DFT results

According to rSCAN, rutile NiF2 (space group P4_2/mnm) (+1.6% (001) biaxial strain) has a largest on-site spin moment of 1.762 μ_B. Experiment gives unstrained NiF2 (rutile, P42/mnm) an ordered moment of 2 μB (for Ni). According to GGA-PBE, Ce2NiZrO6 (space group Fm-3m) (remark: doubtful) has a largest on-site spin moment of 1.102 μ_B. At the LDA level, CrBr2 (space group P-1) shows a largest on-site spin moment of 4.011 μ_B. According to GGA-PBE, rutile FeF2 has a largest on-site spin moment of 3.603 μ_B. As measured, it has an ordered moment of 3.93 μB (rutile, single crystal, for Fe, high-energy nonresonant magnetic x-ray diffraction).